We ran MACE-MPA-0 (machine-learned potential) on chalcopyrite CuAlS2 (I-42d) (-1% biaxial strain in the (110) plane) and found that its cell volume per atom is 19 A^3/atom. Experiment gives unstrained CuAlS2 (I-42d) a volume of 18.57 Å³/atom (diffraction).
We ran r²SCAN on monoclinic Cu₂SiS₃ (+1.5% biaxial strain in the (001) plane) and found that its conduction-band effective mass is 0.25 m₀.
When orthorhombic Pb₂SO (Pmma, orthorhombic) is calculated with SCAN (remark: doubtful: it includes the strain energy of another functional's geometry), the formation energy per atom is -0.7 eV/atom.
We ran r2SCAN-L on GeSi7C2 (Imm2) (+1.5% shear strain between [010] and [001]) and found that its DOS near EF (about ±0.2 eV) is 0.053 states/eV per atom.
We ran PET-OMAD-S (machine-learned potential) on monoclinic Ta₂Mo₅ (C2/m, monoclinic) and found that its incompressibility is 238 GPa.
When FeCo5Al2 (I4/mmm) is calculated with r²SCAN, the formation energy per atom is -0.3 eV/atom.
We ran GGA-PBEsol on cubic CdCoAl₄O₈ (F4̄3m, cubic) and found that its formation energy per atom is -2.4 eV/atom.
We ran SCAN on trigonal ZrSn₂Se₆ (P3̄1m, trigonal) (remark: doubtful: it includes the strain energy of another functional's geometry) and found that its formation energy per atom is -0.7 eV/atom.
When tetragonal Cd₄SSe₂Te (P4̄m2, tetragonal) (+1% uniaxial strain along [001], other dimensions held) is calculated with HSE06, the calculated minimum direct band gap is 1.309 eV, the E(ε) − E(0) is 0.297 meV atom⁻¹ and the uniaxial stress (+ tensile, − compressive) is 0.597 GPa.
When rock-salt YN (Fm-3m) (+2% uniaxial strain along [001]) is calculated with GGA-PBEsol, the cell volume per atom is 14 A^3/atom. In the lab, unstrained YN (Fm-3m) shows a volume of 14.65 Å³/atom (diffraction).
When orthorhombic Ag₂SnS₂Te (Cmc2₁, orthorhombic) (+1.5% uniaxial strain along [100], other dimensions held) is calculated with SCAN0, the calculated minimum direct band gap is 1.981 eV.
When K2CaBr4 (I4/mmm) is calculated with HSE06, the calculated VBM–CBM gap is 5.1 eV.
We ran WC on tetragonal Ni₂B (dinickel boride) (I4/mcm, tetragonal) and found that its calculated VBM–CBM gap is 0.0 eV. In experiments on it, the band gap is 0 eV (metallic, no gap).
We ran PBEsol+SOC on tetragonal Gd₂Sc₂O (P4/mmm, tetragonal) (at 8 GPa) and found that its magnetization M is 2.8 Bohr magnetons per atom.
When tetragonal Pt₅NiPdSi₂ (I4̄m2, tetragonal) is calculated with GGA-PBEsol, the DOS near EF (about ±0.2 eV) is 0.669 states/eV per atom.
When orthorhombic Fe₄Ag₃Pt₂ (Imm2, orthorhombic) (on the lattice of Fe4Ni3Pt2) is calculated with r²SCAN, the DOS near EF (about ±0.2 eV) is 0.526 states/eV per atom, the near-EF spin polarization is -51.72 % and the max. atomic spin moment ms is 2.944 Bohr magnetons.